ZrWTe8 (P422, no. 89), on the lattice of TiWTe8 by PET-MAD-S 1.6 (machine-learned potential) (remark: without LO-TO splitting) => highest phonon wavenumber at q = 0 (without LO–TO splitting) 198 cm-1
2H-CrSe2, +2% biaxial strain in the (0001) plane by LDA => lowest ω_opt(Γ) (< 0 if imaginary) 26.48 cm-1
CaCu5-type YCu5, -0.5% biaxial strain in the (0001) plane by r²SCAN => volume per atom 14.5 Å^3/atom [measured: unstrained YCu5 (P6/mmm): volume 14.76 Å³/atom (diffraction)]
Ge2Si (Fm-3m, no. 225) by r²SCAN => electronic DOS in a window of about ±0.2 eV centered on the Fermi energy 0.463 states/eV per atom, average vF 12.71 10⁵ m/s, elastic constant C11 61.99 GPa, elastic constant C12 65.47 GPa, elastic constant C44 -6.71 GPa
ilmenite-type MnSnO3, -3% biaxial strain in the (0001) plane by PBE => maximum spin magnetic moment on a single atom 4.412 Bohr magnetons, energy difference ΔE with respect to the unstrained lattice 21.01 meV/atom, mean in-plane stress σ∥ (positive = tensile) -8.883 GPa
GeSiCSn (R3m, no. 160), +2% uniaxial strain along [0001], other dimensions held by MACE-MPA-0 (machine-learned potential) => energy difference ΔE with respect to the unstrained lattice 3.553 meV/atom, uniaxial tensile stress (negative in compression) 2.843 GPa
MgCdPb2O4 (I4mm, no. 107) by LDA (remark: doubtful: it includes the strain energy of another functional's geometry) => E_f -1.49 eV atom⁻¹
Na2MgSn (P63/mmc, no. 194), +2% uniaxial strain along [0001] by PBEsol => strain averaged over the two transverse directions -0.141 %
MgZnV2F10 (C2, no. 5) by LAK (remark: doubtful: it includes the strain energy of another functional's geometry) => E_f -3.38 eV atom⁻¹
PbZnSSe (R3m, no. 160) by rev-vdW-DF2 => ρ_calc 5.727 g/cm³, mean nearest-neighbor separation 2.538 Å, lattice constant a 3.951 Å, unit-cell edge length c 24.68 Å, average distance from the Zn site to its 4 nearest neighbors 2.420 Å
NbN (I41md, no. 109), -2% biaxial strain in the (100) plane by PBE => energy difference ΔE with respect to the unstrained lattice 21.28 meV/atom, mean in-plane stress σ∥ (positive = tensile) -15.82 GPa
RePt2Ni (P4/mmm, no. 123) by PBE (remark: doubtful: it includes the strain energy of another functional's geometry) => E_f 0.15 eV atom⁻¹
HgCuBr2 (P-4m2, no. 115) by PBE+D3(BJ) => computed Eg 0.00 eV
Cu by r²SCAN => compression modulus 161 GPa [measured: bulk modulus 140 GPa (fcc)]
TaNbS2Se2, 2D slab, -0.8% biaxial strain in its plane by r²SCAN => electronic DOS in a window of about ±0.2 eV centered on the Fermi energy 0.479 states/eV per atom
AlIr (R-3m, no. 166) by PBE => electronic DOS in a window of about ±0.2 eV centered on the Fermi energy 0.527 states/eV per atom, average vF 6.873 10⁵ m/s
CsInOS (Pmm2) by PW91 => computed minimum direct band gap 0.501 eV
SnSi2O6 (C2, no. 5), -1.5% uniaxial strain along [100] by PBEsol => volume per atom 14.0 Å^3/atom
Cd2I3Cl (R-3m, no. 166), +0.8% biaxial strain in the (0001) plane by PBE+D3(BJ) (remark: doubtful) => hole effective mass (harmonic mean over directions) 0.673 m_0
Ga2Al3P5 (I-4m2, no. 119), on the lattice of Ga2Al3As5 by PBE => mean nearest-neighbor separation 2.482 Å, average distance from the P site to its 4 nearest neighbors 2.485 Å
MoGeSi (Fdd2) by WC => computed Eg 0.00 eV
In2GaAlSe6 (P-6m2, no. 187) by PBEsol => volume per atom 24.3 Å^3/atom
BaSrNb2O6 (Fm-3m) by PBE => volume per atom 13.7 Å^3/atom
K2ZrWO6 (P4/mmm, no. 123) by PET-OMat-S (machine-learned potential) => volume per atom 13.8 Å^3/atom